Computed values

Y2Ni2S5 [Cmc21] was studied in r2SCAN+rVV10, where its E_form equals -1.50 eV atom⁻¹.
Cu3In2O6 (copper indium oxide) [C2/m, #12] was studied in HSE06, where its V/N equals 12.2 A^3/atom.
Nb2Se3 (niobium selenide) [P6_322, #182] was studied in r²SCAN, where its highest magnetic moment on any atom equals 1.21 μ_B, its magnetisation μ0M equals 0.00 T and its magnetic energy difference ΔE = E_other − EFM (lowest-energy other order) equals -14 meV per magnetic atom.
SrPtSe2 (strontium platinum selenide) [Cmcm, #63] was studied in r²SCAN, where its calculated lowest direct bandgap equals 0.37 eV.
Within the RPA on the volume (on r2SCAN's orbitals), the Mn-Be-Al compound MnBe4Al [F-43m, #216] is found to have a V0 (RPA) of 9.48 A^3/atom.
Within r2SCAN+rVV10, BeSb2Si2 [C2, #5] is found to have a crystallographic density Dx of 4.39 g cm⁻³, an energy relative to the most stable decomposition products of 44 meV atom⁻¹ and an E_coh per atom of 3.78 eV atom⁻¹.
Within r²SCAN, chromium dihydride [I4/mmm, #139] is found to have an E_form of 0.00 eV atom⁻¹.
K2Na2VMo3O12 [P4mm] was studied in r²SCAN, where its E_form equals -2.26 eV atom⁻¹.
iron trifluoride [P4_332, #212] was studied in r2SCAN+U, where its magnetization allowing for noncollinear spins equals 0.00 T and its net magnetic moment per magnetic atom with unconstrained spin directions equals 0.00 μ_B.
Within r2SCAN+rVV10, NbVS3 (niobium vanadium sulfide) [P-3, #147] is found to have a V/N of 17.5 A^3/atom.
Within r²SCAN, BaGa2GeTe5 [Pc, #7] is found to have a magnetic moment of 0.00 Bohr magnetons per atom.
Within r²SCAN, the La-Sc-Ni compound La2Sc3Ni5 [P6_3/mmc, #194] is found to have a crystallographic density Dx of 5.81 g cm⁻³, an energy relative to the most stable decomposition products of 171 meV atom⁻¹, an E_coh per atom of 4.55 eV atom⁻¹ and a DOS at EF of 0.67 per eV per atom.
NSbSc [P4/nmm, #129] was studied in r2SCAN+rVV10, where its crystallographic density Dx equals 5.31 g cm⁻³, its energy relative to the most stable decomposition products equals 550 meV atom⁻¹, its E_coh per atom equals 4.89 eV atom⁻¹ and its DOS at EF equals 0.56 per eV per atom.
Within r²SCAN, Nb8C (niobium carbide) [C2/m, #12] is found to have an E_form of -0.18 eV atom⁻¹.
O5PtS [P-1, #2] was studied in r2SCAN+rVV10, where its magnetic moment equals 0.00 Bohr magnetons per atom.
CaFeScO4 [Pnma] was studied in r2SCAN+U, where its V/N equals 11.2 A^3/atom.
potassium hexafluoroniobate [Fm-3m, #225] was studied in AFQMC on the volume (with the RPA's size correction), where its equilibrium volume V0 from auxiliary-field QMC equals 22.87 A^3/atom and its AFQMC volume correction equals -2.9 %. Measurements on KNbF6 (P-4c2) find a volume of 16.85 Å³/atom (diffraction).
C2F3N [Pnma, #62] was studied in GW (G₀W₀@r2SCAN), where its calculated Eg equals 13.29 eV.
A (001)-oriented surface of Ta2Mo2C3 (tantalum molybdenum carbide) [P4/nmm, #129] was studied in r²SCAN, where its specific surface energy equals 1.57 J/m^2.
Within r2SCAN+U, LuFe2CrO6 (lutetium iron chromium oxide) [P1, #1] is found to have a highest magnetic moment on any atom of 3.95 μ_B, a magnetisation μ0M of 0.14 T and a magnetic energy difference ΔE = E_other − EFM (lowest-energy other order) of -152 meV per magnetic atom.
Within r²SCAN, Na3Os2Sb5 (sodium osmium antimonide) [P1, #1] is found to have a V/N of 25.8 A^3/atom.
LiMnSe2 (lithium manganese selenide) [Fd-3m, #227] was studied in r²SCAN, where its magnetic moment equals 1.00 Bohr magnetons per atom.
the Sr-Co-Pd compound SrCoPd [C2/m, #12] was studied in r²SCAN, where its crystallographic density Dx equals 6.50 g cm⁻³, its energy relative to the most stable decomposition products equals 40 meV atom⁻¹, its E_coh per atom equals 3.90 eV atom⁻¹ and its DOS at EF equals 0.45 per eV per atom.
Within r²SCAN, Sr2YSnN3 [P42/mcm] is found to have a crystallographic density Dx of 5.14 g cm⁻³, an energy relative to the most stable decomposition products of 131 meV atom⁻¹, an E_coh per atom of 4.56 eV atom⁻¹ and a DOS at EF of 0.14 per eV per atom.
Within r²SCAN, W5Ge4 (tungsten germanide) [P2_1/m, #11] (without spin polarization) is found to have a V/N of 19.1 A^3/atom.
Within r²SCAN, BaNb2Co2As4 (barium niobium cobalt arsenide) [Imma, #74] is found to have an E_form of -0.62 eV atom⁻¹.
Within r2SCAN+rVV10, Sn3NbTe5 [Cmcm] is found to have a crystallographic density Dx of 6.56 g cm⁻³, an energy relative to the most stable decomposition products of 292 meV atom⁻¹, an E_coh per atom of 3.38 eV atom⁻¹ and a DOS at EF of 0.39 per eV per atom.
MnScTiO5 (manganese scandium titanium oxide) [Pnma, #62] was studied in r2SCAN+U, where its crystallographic density Dx equals 3.90 g cm⁻³ and its energy relative to the most stable decomposition products equals 34 meV atom⁻¹.
Within r²SCAN, Ag2NbO3 (silver niobium oxide) [P2_1/c, #14] is found to have a V/N of 14.2 A^3/atom.
Ta4V13Cr3B16 (tantalum vanadium chromium boride) [I4/m, #87] was studied in r²SCAN, where its E_form equals -0.73 eV atom⁻¹.
MnRu [P-6m2] was studied in PBEsol+DMFT at 600 K with a fixed double counting, where its share of the density of states projected onto magnetic ions at the poorer gap edge in dynamical mean-field theory (0 if there is no gap or a wide band sets it) equals 0.00 %.
A (001)-oriented surface of VWB2 (vanadium tungsten boride) [I4_1md, #109] was studied in r²SCAN, where its specific surface energy equals 3.34 J/m^2.